C8H16 (P21/c): theory against experiment

Volume
- experiment: 7.93 Å³/atom (150 K, diffraction)
- calculated, r²SCAN+rVV10: 7.3 Å³/atom